Rb2NaBiF6 (P4/mmm, no. 123) was studied in PBEsol, where its electron effective mass m* equals 0.54 m_0. BaTeF6 (Fdd2, no. 43) (+1% axial strain in the [010] direction) was studied in r2SCAN, where its volume equals 16.0 A^3/atom. Measurements on unstrained BaTeF6 (Fdd2) find a volume of 16.11 Å³/atom (diffraction). HfTiSnSiO8 (I-4m2, no. 119) (16 GPa) was studied in r2SCAN, where its harmonic average of the effective mass of holes over crystal directions equals 1.403 m_0. Within PET-OMat-S (machine-learned potential), rock-salt ScAs (Fm-3m) is found to have a volume of 20.7 A^3/atom. Experiment gives ScAs (Fm-3m) a volume of 20.39 Å³/atom (diffraction). AlPO4 (I-4, no. 82) was studied in r2SCAN0, where its calculated energy band gap equals 8.67 eV. When AlPO4 (phase not stated) is measured, the optical gap is 8.1 eV. Within PBEsol, Hf2N2O (I4/mmm, no. 139) (remark: doubtful) is found to have an enthalpy of formation of -2.22 eV/atom. WHfS4 (P-6m2, no. 187) (biaxially strained by -1.6% in the (0001) plane) was studied in PBEsol, where its calculated energy band gap equals 0.00 eV. A sheet of Cd2PCl (uniaxial ΔL/L_0 = +0.8% along the in-plane direction orthogonal to a shortest lattice vector) was studied in HSEsol, where its calculated direct gap E_g,dir equals 0.629 eV.